ilmenite-type nickel titanium trioxide, lattice parameters and atomic positions from r2SCAN+U / G₀W₀@r2SCAN+U / calculated E_g: 4.31 eV
kagome CsTi3Bi5 / AM05 / unit-cell edge length a: 5.731 angstrom / lattice parameter c: 9.825 angstrom
rock-salt strontium monoxide in Fm-3m / r2SCAN meta-GGA / static dielectric constant ε_0: 17.1; vs observed: static permittivity 13.3 (273 K, at 2 MHz)
bismoclite (bismuth(III) oxychloride) / r2SCAN, corrected for spin-orbit coupling / calculated E_g: 2.65 eV; vs observed: band gap 3.3 eV (matlockite, indirect, approximate)
K2O2 (dipotassium peroxide) in Cmce / HSE06 hybrid DFT / calculated E_g: 4.00 eV
In2Te3 (indium sesquitelluride) in Imm2 / vdW-DF3-opt2 / unit-cell edge length a: 4.391 angstrom / length of lattice vector b: 13.163 angstrom / lattice parameter c: 6.206 angstrom
cubic Laves phase GdRh2 / vdW-DF2 / unit-cell edge length a: 7.784 angstrom; vs observed: a = 7.514 Å (C15 Cu2Mg type)
spinel CdCr2O4 in Fd-3m / r2SCAN+U (remark: without LO-TO splitting) / ω_max(Γ): 692 1/cm; vs observed: highest zone-centre phonon 647 cm⁻¹ (cubic spinel, single crystal, 290 K, Raman scattering)
Ba3MgTa2O9 in P-3m1 / RPBE / ΔH_f: -2.83 eV per atom
Hf5Sn3 in P63/mcm / vdW-DF3-opt2 / unit-cell edge length a: 8.380 angstrom / lattice parameter c: 5.677 angstrom; vs observed: a = 8.36, c = 5.71 Å (D8_8)
Th3P4-type La3Te4 / HSEsol / unit-cell edge length a: 9.551 angstrom; vs observed: a = 9.621 Å (Th3P4 type)
Cd4P2I3 in Pbca / DFT (PBE) / unit-cell edge length a: 12.781 angstrom / length of lattice vector b: 13.213 angstrom / lattice parameter c: 12.894 angstrom; vs observed: a = 12.654, b = 12.89, c = 12.725 Å (diffraction, on the paper's own axes)